First-principles data

According to r²SCAN, monoclinic RuLi5O4 [C2/m] has a formation energy of -1.87 eV/atom.
According to GGA-PBEsol, monoclinic CrSO4 [C2/c] (remark: without LO-TO splitting) has a highest zone-center phonon of 1128 cm-1.
According to vdW-DF-cx, trigonal Al2Pt3Ni2Nb [P3m1] (remark: doubtful: it includes the strain energy of another functional's geometry) has a formation energy of -0.54 eV/atom.
At the r2SCAN+rVV10 level, tetragonal ordered Mo0.5W0.5Si2 [P4/nmm] (-1% (001) biaxial strain) shows a density of states within about 0.4 eV of the Fermi level of 0.087 states/eV per atom.
At the rVV10 level, monoclinic C3H5N3O4 [Cc] (at 3 GPa) shows a volume of 8.3 Å³/atom. As measured, C3H5N3O4 (Cc) at ambient pressure has a volume of 9.47 Å³/atom (173 K, diffraction).
At the r²SCAN level, monoclinic In3PAs2 [Pm] (ordered Pm structure with 44% unlike-atom pairs) shows a hole mass (harmonic mean over directions) of 0.079 m_e.
At the vdW-DF3-opt2 level, rhombohedral AgPd2PtMg4 [R-3m] shows a volume of 16.2 Å³/atom.
At the MACE-MPA-0+D3(BJ) (machine-learned potential) level, orthorhombic ordered W0.75Mo0.25S2 [Imm2] (at 2 GPa) shows a volume of 17.3 Å³/atom.
According to HISS, TaCo2Ni [I-4m2] (+3% shear strain between [100] and [001]) (remark: doubtful) has an energy relative to the unstrained cell of 4.866 meV/atom and a shear stress of 4.033 GPa.
At the HSE level, tetragonal Al5Pt2Co2Rh [P4/mmm] (remark: doubtful) shows a volume of 13.2 Å³/atom.
According to SCAN, hexagonal VTaNa2S4 [P-62m] (remark: doubtful: it includes the strain energy of another functional's geometry) has an energy relative to the P-6m2 order of -3.617 meV/atom.
At the GGA-PBEsol level, orthorhombic Ag2PbGeO4 [I222] shows a formation energy of -0.95 eV/atom.